{"formula": "orthorhombic Ta4IrRhCo2 intermetallic", "sg": "Amm2", "case": "lattice parameters set to Zr4IrRhCo2 values", "xc": "DFT-HSE06", "calculated band gap [eV]": 0.00}
{"formula": "monoclinic hafnium selenide HfSe3", "sg": "P21/m", "case": "uniaxial [010] strain of -0.75%", "xc": "HSE06+D3", "calculated band gap [eV]": 0.95, "measured": "unstrained HfSe3 (P21/m): band gap = 1.02 eV"}
{"formula": "TiNi3", "sg": "Pmmn", "case": "at 10 GPa", "xc": "DFT-r2SCAN", "calculated band gap [eV]": 0.00}
{"formula": "orthorhombic lead oxide Pb3O4", "sg": "Pbam", "case": "uniaxial [100] strain of +0.5%", "xc": "DFT-HSE06", "calculated band gap [eV]": 2.06, "measured": "unstrained Pb3O4 (P42/mbc): band gap = 2.1 eV (diffuse reflectance spectroscopy)"}
{"formula": "SnBr2", "sg": "Pnma", "xc": "DFT-HSE06", "calculated band gap [eV]": 3.14, "measured": "band gap = 3.4 eV (powder, 300 K, diffuse reflectance)"}
{"formula": "trigonal magnesium zinc oxide MgZn2O3", "sg": "P-3m1", "xc": "DFT-HSE06", "calculated band gap [eV]": 3.35, "measured": "MgZn2O3 (alloy, P63mc): band gap = 3.99 eV (film, optical transmission)"}
{"formula": "orthorhombic NiAl3 intermetallic", "sg": "Pmmm", "case": "-2.4% biaxial strain parallel to (010)", "xc": "DFT-PBEsol", "calculated band gap [eV]": 0.00, "measured": "unstrained NiAl3 (Pnma): band gap = 0 eV (metallic, no gap)"}
{"formula": "ordered In0.75Ga0.25Te", "case": "ultrathin sheet, uniaxial ε = -0.75% along the shortest lattice translation", "xc": "DFT-r2SCAN", "calculated band gap [eV]": 1.70}